Task: estimate the r2SCAN+U result for In2VO5 (Pna21).
Answer: bulk modulus 185 GPa

Q: What does r2SCAN+rVV10 give for PdFeSb4 (P2/m)?
A: The bulk modulus is 90 GPa.

Q: What does r2SCAN+rVV10 give for In2TlCs2 (I4/mmm)?
A: The bulk modulus is 20 GPa.

Q: What does r2SCAN+U give for AlVO3 (R3c)?
A: The bulk modulus is 233 GPa.

Q: What does r²SCAN give for NiMn3Si4 (P21)?
A: The bulk modulus is 171 GPa.

Q: What does r²SCAN give for CrHfCa2C2N2 (P63/mmc)?
A: The bulk modulus is 161 GPa.

Q: What does GGA-PBEsol give for Fe4NaN4 (I4/m)?
A: The bulk modulus is 161 GPa.

Task: estimate the r2SCAN+U result for V2Fe4SrO12 (R-3).
Answer: bulk modulus 122 GPa

Q: What does r²SCAN give for Th5FePd14 (C2/m)?
A: The bulk modulus is 140 GPa.

Task: estimate the r2SCAN+U result for MoTaMn2O6 (R3).
Answer: bulk modulus 157 GPa

Q: What does r2SCAN+U give for Zr11VO24 (P1)?
A: The bulk modulus is 204 GPa.

Q: What does r²SCAN give for In5Rh2Co8Ti5 (I4/m)?
A: The bulk modulus is 155 GPa.

Q: What does r²SCAN give for MgB2C2 (Pnnm)?
A: The bulk modulus is 238 GPa.

Q: What does r2SCAN+U give for CuMnC2O6 (P2/c)?
A: The bulk modulus is 109 GPa.

Q: What does r²SCAN give for Ti4VCo2B12 (Immm)?
A: The bulk modulus is 276 GPa.

Task: estimate the r²SCAN result for V3LiSe4 (P-43m).
Answer: bulk modulus 51 GPa

Task: estimate the r²SCAN result for BaC2 (R-3m).
Answer: bulk modulus 51 GPa

Task: estimate the r2SCAN+rVV10 result for LiHg2InS4 (I-4).
Answer: bulk modulus 51 GPa

Task: estimate the r²SCAN result for BCN (P2/m).
Answer: bulk modulus 398 GPa

Q: What does r²SCAN give for Tl2Sc3Pm3C2 (R-3m)?
A: The bulk modulus is 85 GPa.

Q: What does r²SCAN give for Co2C (Pnnm)?
A: The bulk modulus is 246 GPa.

Task: estimate the GGA-PBEsol result for Pd2FeGe3 (Pnma).
Answer: bulk modulus 159 GPa

Q: What does r2SCAN+rVV10 give for PH4Br (P4/nmm)?
A: The bulk modulus is 21 GPa.

Task: estimate the r2SCAN+rVV10 result for PtI2Br2 (Cmmm).
Answer: bulk modulus 28 GPa

Task: estimate the r²SCAN result for CaFe3Sn4 (Fmmm).
Answer: bulk modulus 64 GPa

Q: What does r2SCAN+U give for Mo2O3 (R-3c)?
A: The bulk modulus is 183 GPa.

Q: What does r2SCAN+rVV10 give for rhombohedral Bi2Te3?
A: The bulk modulus is 29 GPa.
As measured, it has a bulk modulus of 28.1 GPa (powder, equation-of-state fit below 3.2 GPa).

Q: What does r²SCAN give for PdSi2P3 (Imm2)?
A: The bulk modulus is 109 GPa.

Q: What does r²SCAN give for Al6Ni4Fe (Immm)?
A: The bulk modulus is 149 GPa.

Task: estimate the r2SCAN+rVV10 result for Re3AuSe4 (P-1).
Answer: bulk modulus 55 GPa

Task: estimate the r²SCAN result for B28C3 (P1).
Answer: bulk modulus 234 GPa

Q: What does r²SCAN give for ordered ZnTe0.75Se0.25 (P-43m)?
A: The bulk modulus is 53 GPa.